Simulation summary

rhombohedral SrSnSe2 (space group R-3m) / RPA@r2SCAN / heat of formation: -1.3 eV atom⁻¹
tetragonal Pd4GeSi (space group P4/mmm) / DFT-r2SCAN / single-crystal elastic constant C44: 51.21 GPa / Poisson's ratio (Voigt–Reuss–Hill average): 0.353 / speed of sound (longitudinal, polycrystalline): 5.022 km s⁻¹ / aggregate shear-wave velocity V_S: 2.391 km s⁻¹ / Debye temperature from elastic constants: 318.4 K
rhombohedral CdPbTe2 (space group R-3m) / DFT-r2SCAN / crystallographic density D_x: 7.593 g cm⁻³ / average distance from each atom to its closest neighbor: 3.113 angstrom / cell length a: 4.465 angstrom / unit-cell parameter c: 21.84 angstrom / mean distance between the cadmium site and the 6 closest atoms: 3.068 angstrom
tetragonal Ag2CuZn (space group P4mm) / DFT-HSE06 / theoretical band gap: 0.0 eV
rhombohedral PdCu (space group R-3m) / PET-OMAD-S (machine-learned potential) / bulk modulus B_0: 172 GPa
trigonal In2Al4AsSb5 (space group P3m1) / DFT-HSE06 / theoretical band gap: 0.5 eV
RbICl2 (space group P63/mmc) / GAM / heat of formation: -1.1 eV atom⁻¹ [experiment: RbICl2 (Pnma): formation enthalpy = -491.3 kJ/mol (powder, reaction calorimetry with aqueous silver nitrate)]
NaCl-type magnesium selenide, +3.6% uniaxial deformation along [001], cell otherwise fixed / DFT-r2SCAN / theoretical smallest direct gap: 3.090 eV [experiment: unstrained MgSe (zincblende, F-43m): band gap = 4.0 eV]
tetragonal Na2ZnSiTe4 (space group I-4) / GW (G₀W₀@r2SCAN) / theoretical smallest direct gap: 3.054 eV
monoclinic Cd5ZnS4Se2 (space group Cm) / DFT-r2SCAN / theoretical band gap: 1.4 eV
cubic CuAlGe (space group F-43m) / AM05 / theoretical band gap: 0.0 eV
monoclinic BaSiP2O8 (space group C2/m) / optB86b-vdW / CBM effective mass: 0.52 mₑ